Measurements on GaAlO3 (alloy, R-3c) find a band gap of 6.45 eV (film, XPS energy-loss onset). At the HSE06@PBE level, GaAlO3 [R3m] (-1% biaxial strain in the (0001) plane) shows a computed minimum direct band gap of 3.735 eV.
According to WC, LiYS<sub>2</sub> [R-3m, no. 166] has a computed minimum direct band gap of 2.805 eV.
Measurements on unstrained ZnO (wurtzite, P63mc) find a band gap of 3.44 eV (low temperature). At the GW (G0W0 from PBE) level, wurtzite ZnO [P6<sub>3</sub>mc, no. 186] (+2.25% uniaxial strain parallel to [0001]) shows a computed minimum direct band gap of 1.710 eV.
Measurements on SiC (F-43m) find a smallest direct gap of 6.0 eV (3C, 298 K). At the GW (G0W0 from PBEsol) level, 3C-SiC shows a computed minimum direct band gap of 5.604 eV.